DFT results

[PBE0] rhombohedral KZn2BO3Cl2 in R32: computed minimum vertical band gap = 6.683 eV
[vdW-DF-C09] rhombohedral BaTiS3 in R-3c: computed electronic band gap = 0.0 eV; vs measured: BaTiS3 (hexagonal room-temperature phase, P63cm): band gap 0.3 eV (300 K, scanning tunnelling spectroscopy)
[SG4] Fr2RbH3 in I4/mmm, -3% biaxial strain in the (100) plane, other dimensions held: E_strained − E_unstrained = 4.711 meV atom⁻¹, average in-plane stress (tensile positive) = -0.810 GPa
[PBEsol+D3(BJ)] triclinic Zn2Cd3HgO6 in P1 (remark: doubtful: it includes the strain energy of another functional's geometry): E_mix (ref. ZnCd2O3 and ZnHg2O3, both Cc) = 0.178 meV atom⁻¹
[DFT (PBEsol)] rhombohedral In3AlP3Bi in R3m: elastic stiffness c44 = 24.20 GPa, Poisson's ratio νH in the Hill approximation = 0.301, longitudinal sound speed in the polycrystalline material = 4.262 km/s, S-wave velocity of the polycrystalline material = 2.275 km/s, elastic Debye temperature θD = 253.2 K
[HSE06 hybrid DFT] rhombohedral Al5B2P2N5 in R3m: E_f = -0.8 eV per atom
[HSE06 hybrid DFT] tetragonal In4AsPSb2 in I-4: cell volume per atom = 31 Å³ per atom
[r2SCAN meta-GGA] hexagonal Sc2GeTe in P6_3/mmc (remark: doubtful): phonon-limited basal-plane resistivity at 300 K = 26.20 μΩ cm, phonon contribution to the c-axis resistivity at 300 K = 40.66 μΩ cm, e-ph coupling constant = 0.105, electronic mean free path at T = 300 K = 20.95 nm
[TM] tetragonal ZrS in P4/nmm: density of states N(E) averaged over approximately EF ± 0.2 eV = 0.675 states/eV per atom
[r2SCAN meta-GGA] tetragonal Sc2LaCu in P4mm: mean Fermi velocity ⟨vF⟩ = 3.093 10⁵ m/s, spin polarization near the Fermi level = -7.55 %, ħω_p (directional average) = 3.126 eV, ωp (basal plane) = 3.649 eV, intraband plasma frequency ωp (E ∥ c) = 1.640 eV, ρ × λ (directional average) = 19.49 10⁻¹⁶ Ω m²
[MEAM (force field)] cubic MnFe3 in Pm-3m: Voigt–Reuss–Hill shear modulus = 46.34 GPa, E_Hill = 127.0 GPa, elastic stiffness c11 = 193.3 GPa, elastic stiffness c12 = 149.3 GPa, elastic stiffness c44 = 75.91 GPa, Poisson's ratio νH in the Hill approximation = 0.371
[DFT (PBEsol)] rhombohedral Rb4AgH5 in R-3m (remark: without LO-TO splitting): ω_max(Γ) = 834 1/cm
[r2SCAN meta-GGA] Co4Pd5 in I4/mmm: net spin moment = 1.1 μB/atom
[DFT (PBEsol)] Ta5W3N8 in C2/m: longitudinal sound speed in the polycrystalline material = 6.404 km/s, S-wave velocity of the polycrystalline material = 3.595 km/s, elastic Debye temperature θD = 547.0 K
[r2SCAN0] In4NAs2Sb in I-42m, at 0.5 GPa: computed minimum vertical band gap = 0.716 eV
[DFT (PBEsol)] Al2B2P3As in P3m1: B0 = 102 GPa
[DFT (PBEsol)] monoclinic Mg2Si2P3Sb in C2: lowest Γ-point phonon frequency excluding acoustic modes (imaginary reported as negative) = 84.55 1/cm
[WC] tetragonal TiCuAl2 in P4/mmm: density of states N(E) averaged over approximately EF ± 0.2 eV = 0.471 states/eV per atom, mean Fermi velocity ⟨vF⟩ = 4.518 10⁵ m/s
[AM05+U] triclinic AgZnHgI5 in P1: electron band mass = 0.43 m_e
[DFT-LDA] monoclinic BaCaPdO4 in P2/m: E_f = -2.1 eV per atom
[DFT (PBEsol)] rhombohedral MgZnSe2 in R-3m, biaxially strained by +2% in the (0001) plane: a-axis lattice constant = 3.871 Å, lattice parameter c = 18.35 Å, calculated density = 5.180 g/cm3, average nearest-neighbor distance = 2.691 Å, smallest first-neighbour distance of magnesium = 2.744 Å, largest Mg–ligand distance in the first coordination shell = 2.744 Å
[DFT (PBEsol)] ScTiCu4In2 in P4/mmm: cell volume per atom = 15 Å³ per atom
[BEEF-vdW] beta-GaN, applied [110]–[001] shear of +3.6%: E_strained − E_unstrained = 7.070 meV atom⁻¹, shear stress = 5.279 GPa
[DD-r2SCANH] monoclinic HgSb2S2Cl2 in C2/m: computed minimum vertical band gap = 2.120 eV